DFT results

PET-OMAD-S (machine-learned potential) predicts that ordered Mg0.5Zn0.5O (space group R-3m) has a K0 of 175 GPa. PBE+rVV10L+U gives cadmium germanium nitride (CdGeN2) (space group R-3m) a harmonic mean of the directional hole effective masses of 0.602 m_0. GGA-PBEsol predicts that rock-salt barium sulphide (space group Fm-3m) has a C44 of 18.18 GPa, a ν_VRH of 0.265, a longitudinal acoustic velocity (polycrystalline average) of 4.283 km/s, a transverse elastic wave velocity in the polycrystal of 2.422 km/s and a θD from elastic constants of 253.3 K. Experiment gives unstrained CSTi2 (P63/mmc) a volume of 12.49 Å³/atom (diffraction). PET-OMat-S (machine-learned potential) gives H-phase CSTi2 (-2% (0001) biaxial strain) a V/N of 12.2 A^3/atom. In the lab, CuAlO2 (R-3m) shows a = 2.86 Å (delafossite) and a density of 5.104 g/cm³ (rhombohedral, X-ray). GGA-PBEsol predicts that delafossite CuAlO2 (space group R-3m) has a cell length a of 2.851 Å, a c-axis length of 16.93 Å, a volumetric mass density of 5.124 g/cm3 and a mean nearest-neighbour distance of 1.869 Å. PET-OMAD-S (machine-learned potential) predicts that magnesium telluride (MgTe) (space group Cmc21) has a K0 of 36 GPa. GGA-PBE gives hcp Mg (space group P63/mmc) (+4.5% biaxial strain in the (10-10) plane, other dimensions held) (remark: doubtful) an average vF of 9.885 10⁵ m/s and a strain-induced change in total energy of 19.47 meV/atom. Experiment gives unstrained SiC (3C, F-43m) a hole mass of 0.45 m_e. RPBE gives 3C-silicon carbide (space group F-43m) (under biaxial strain of +4.5% in the (110) plane, other dimensions fixed) a harmonic mean of the directional hole effective masses of 0.479 m_0, a strain-induced change in total energy of 66.73 meV/atom and an avg. in-plane stress (+ = tension) of 20.39 GPa. GGA-PBEsol predicts that ordered Ba0.25Sr0.75Cl2 (space group Pm-3m) has a V/N of 28.5 A^3/atom. r²SCAN predicts that cubic strontium chloride (-3% [111] uniaxial strain) has a strain-induced change in total energy of 2.569 meV/atom and a longitudinal stress in uniaxial tension (+) or compression (−) of -0.915 GPa. GGA-PBEsol gives B2GaP3 (space group P3m1) a cell length a of 3.392 Å, a c-axis length of 8.513 Å, a volumetric mass density of 3.607 g/cm3 and a mean nearest-neighbour distance of 2.018 Å. Measurements on unstrained BPO4 (I-4) find a volume of 10.38 Å³/atom (diffraction). PET-OMAD-S+D3(BJ) (machine-learned potential) gives cristobalite-like boron phosphate (+3% (100) biaxial strain) a V/N of 11.0 A^3/atom. SevenNet-l3i5 (machine-learned potential) gives alpha-diplatinum silicide (3 GPa) (remark: doubtful: this method may have relaxed the cell to another structure than the given one) a softest optical mode frequency at q = 0 (negative if unstable) of 132.3 cm^-1. WC predicts that L12 NbRh3 has a density of states N(E) averaged over approximately EF ± 0.2 eV of 0.549 states/eV per atom and an average vF of 5.337 10⁵ m/s. Experiment gives BRh3Y (Pm-3m) a band gap of 0 eV (a metal, no gap). MS2 gives perovskite-type BRh3Y a calculated bandgap of 0.00 eV. PET-OMAD-S (machine-learned potential) predicts that Mg5Na (space group P-62m) has a Hill shear modulus of 16.10 GPa, an E_VRH of 40.72 GPa, an ω_max(Γ) of the simulation cell of 236.9 cm^-1, a ΔH_mix from the P63/mmc end members Na and Mg of 52.17 meV/atom, a ν_VRH of 0.264 and a longitudinal acoustic velocity (polycrystalline average) of 5.460 km/s. PBE0 predicts that LiScS2 (space group R-3m) (+2.25% uniaxial strain along [1-100]) has a calculated bandgap of 3.16 eV. GGA-PBEsol gives C3TaTi2 (space group P-3m1) a calculated bandgap of 0.00 eV. LDA (VWN) predicts that orthorhombic SiS2 (space group Ibam) has a calculated smallest valence-to-conduction band gap at the same k-point of 2.786 eV. GGA-PBE gives GeSi3 (space group Fmm2) (remark: doubtful: the gap is so narrow that the bands may be crossed or inverted) a calculated bandgap of 0.12 eV. Experimentally, KBiS2 (R-3m) has a band gap of 1.55 eV (powder, diffuse reflectance). HSE06@PBE predicts that potassium bismuth sulfide (KBiS2) (space group R-3m) has a calculated bandgap of 2.14 eV. SevenNet-l3i5 (machine-learned potential) gives WNbAlC (space group P-6m2) a K0 of 171 GPa. When K (Im-3m) is measured, the electron–phonon coupling constant is 0.11 (point-contact (transport-like) lambda, free-electron model, point-contact spectroscopy). GGA-PBEsol gives potassium metal (K) (space group Fm-3m) a total EPC strength λ of 0.112 and an electronic mean free path at T = 300 K of 42.66 nm. GGA-PBEsol gives ordered Mg0.5Zn0.5Se (space group R-3m) (-2.4% [0001] uniaxial strain) a calculated bandgap of 0.27 eV.